{"compound": "Ti2CuAl", "space_group": "Cmmm, No. 65", "method": "optB88-vdW", "formation energy [eV per atom]": -0.24}
{"compound": "MgZnSe2", "space_group": "R3m", "method": "RPBE", "remark": "doubtful: it includes the strain energy of another functional's geometry", "formation energy [eV per atom]": -0.92}
{"compound": "CsRbCl2", "space_group": "P4/mmm, No. 123", "method": "DFT (PBEsol)", "formation energy [eV per atom]": -2.00}
{"compound": "CuCo4AlSe8", "space_group": "F-43m, No. 216", "method": "DFT (PBE)", "formation energy [eV per atom]": -0.38}
{"compound": "BiSb5Se3Te6", "space_group": "Cm", "method": "DFT-LDA", "remark": "doubtful: it includes the strain energy of another functional's geometry", "formation energy [eV per atom]": -0.19}
{"compound": "lautite (CuAsS)", "method": "r2SCAN meta-GGA", "formation energy [eV per atom]": -0.25, "experiment": "formation enthalpy -64.3 kJ/mol, or -0.222 eV per atom (at 298 K, by electromotive force measurements)"}
{"compound": "θ-aluminum(III) oxide", "method": "DFT-LDA", "remark": "doubtful: it includes the strain energy of another functional's geometry", "formation energy [eV per atom]": -3.42, "experiment": "Al2O3 (α, R-3c): formation enthalpy -1675.7 kJ/mol"}
{"compound": "CsTlClI", "space_group": "P4mm, No. 99", "method": "DFT (PBEsol)", "remark": "doubtful: it includes the strain energy of another functional's geometry", "formation energy [eV per atom]": -1.49}
{"compound": "MgCd4ZnO6", "space_group": "Cm", "method": "DFT (PBE)", "formation energy [eV per atom]": -1.28}
{"compound": "Ta2NbMoCo12", "space_group": "Imm2, No. 44", "method": "WC", "remark": "doubtful: it includes the strain energy of another functional's geometry", "formation energy [eV per atom]": -0.22}
{"compound": "Y2ScInN4", "space_group": "I4/mmm, No. 139", "method": "DFT-LDA", "remark": "doubtful: it includes the strain energy of another functional's geometry", "formation energy [eV per atom]": -1.78}
{"compound": "Y4Bi3Sb", "space_group": "Pm-3m", "method": "DFT (PBE)", "formation energy [eV per atom]": -0.98}
{"compound": "GeSiO4", "space_group": "P2_1, No. 4", "method": "DFT-LDA", "remark": "doubtful: it includes the strain energy of another functional's geometry", "formation energy [eV per atom]": -2.42}
{"compound": "InSc2BN4", "space_group": "Cm, No. 8", "method": "PET-OMat-S (machine-learned potential)", "formation energy [eV per atom]": -0.83}
{"compound": "AuInSe2", "space_group": "R3m", "method": "DFT-LDA", "remark": "doubtful: it includes the strain energy of another functional's geometry", "formation energy [eV per atom]": -0.21}
{"compound": "Li2ReCl6", "space_group": "R-3, No. 148", "system": "2D sheet, 1-layer-thick film", "method": "MACE-MPA-0+D3(BJ) (machine-learned potential)", "formation energy [eV per atom]": -1.32}